Computed values

At the r2SCAN+SOC level, Zr2N (space group I41/amd) (+1.5% biaxial strain in the (001) plane) shows an average volume per atom of 16.7 Å3/atom.

According to r²SCAN, orthorhombic Ge2 Ir1 (space group Pnnm, #58) has an average volume per atom of 17.1 Å3/atom.

At the r2SCAN+D3(BJ) level, hexagonal bismuth selenide chloride (space group P6_3mc, #186) shows an average volume per atom of 29.8 Å3/atom.

According to HSE06, tetragonal Bi4 K1 Rb3 Sr4 (space group I4mm, #107) has an average volume per atom of 47.8 Å3/atom.

According to HSEsol, tetragonal Cl4 Fr2 I2 Mn1 (space group I4/mmm, #139) ((001) in-plane biaxial strain of +0.5%) has an average volume per atom of 33.3 Å3/atom.

According to PET-OMat-S (machine-learned potential), orthorhombic B2 Cr1 Mo1 (space group Amm2, #38) has an average volume per atom of 9.4 Å3/atom.

According to r²SCAN, tetragonal Hf2 Mo1 Zr1 (space group P4/mmm, #123) has an average volume per atom of 20.6 Å3/atom.

According to r²SCAN, D022 niobium trialuminide has an average volume per atom of 15.8 Å3/atom.

At the PET-OMAD-S (machine-learned potential) level, hexagonal Cu1 Ga1 Lu1 (space group P6_3/mmc, #194) shows an average volume per atom of 17.5 Å3/atom.

According to PBEsol, trigonal Al2 As1 B1 P2 (space group P3m1, #156) ((0001) in-plane biaxial strain of +1%) has an average volume per atom of 18.5 Å3/atom.

According to PBEsol, tetragonal Ge1 Mo1 Y1 (space group P4/nmm, #129) has an average volume per atom of 19.3 Å3/atom.

According to PBEsol, cubic Au1 Fe4 Ti1 (space group F-43m, #216) (remark: doubtful) has an average volume per atom of 12.4 Å3/atom.

According to PBEsol, triclinic Al1 Cu2 S3 Se1 Tl1 (space group P1, #1) has an average volume per atom of 20.6 Å3/atom.

At the r2SCAN+D3(BJ) level, CuGaSTe (space group P-3m1) shows an average volume per atom of 22.9 Å3/atom.

According to r²SCAN, Ni2In-type MnCoGe (+3% uniaxial strain parallel to [11-20]) has an average volume per atom of 12.9 Å3/atom.

At the GAM level, rhombohedral vanadium hemicarbide (space group R-3m, #166) shows an average volume per atom of 10.8 Å3/atom. When V2C (Pbcn) is measured, the volume is 10.99 Å³/atom (diffraction).

According to r2SCAN+SOC, rhombohedral As1 Ge1 P1 Zn1 (space group R3m, #160) (at 1 gigapascals) has an average volume per atom of 21.1 Å3/atom.

At the MS-B86bl level, orthorhombic B1 Pt2 (space group Pnnm, #58) shows an average volume per atom of 12.9 Å3/atom.

According to PBEsol, tetragonal Ru2 Ta1 V1 (space group P4/mmm, #123) has an average volume per atom of 14.4 Å3/atom.

At the r2SCAN-L level, WMoC2 (space group Pmm2) shows an average volume per atom of 10.5 Å3/atom.

According to MACE-MPA-0 (machine-learned potential), Rb3CuI2 (space group Immm) (+1% biaxial strain in the (001) plane) has an average volume per atom of 49.3 Å3/atom.

According to HSE06, SiS2 (space group P3221) (at 4.5 GPa) has an average volume per atom of 19.6 Å3/atom. Experiment gives SiS2 (I-42d) at ambient pressure a volume of 21.34 Å³/atom (diffraction).

According to PBEsol, cubic Br3 In1 Mg1 (space group Pm-3m, #221) has an average volume per atom of 28.5 Å3/atom. Measurements on Br3 In1 Mg1 (Pnma) find a volume of 28.69 Å³/atom (diffraction).

According to HSE06, orthorhombic Pb4 S3 Se2 Sn1 (space group Imm2, #44) ((100) in-plane biaxial strain of -3%) has an average volume per atom of 26.3 Å3/atom.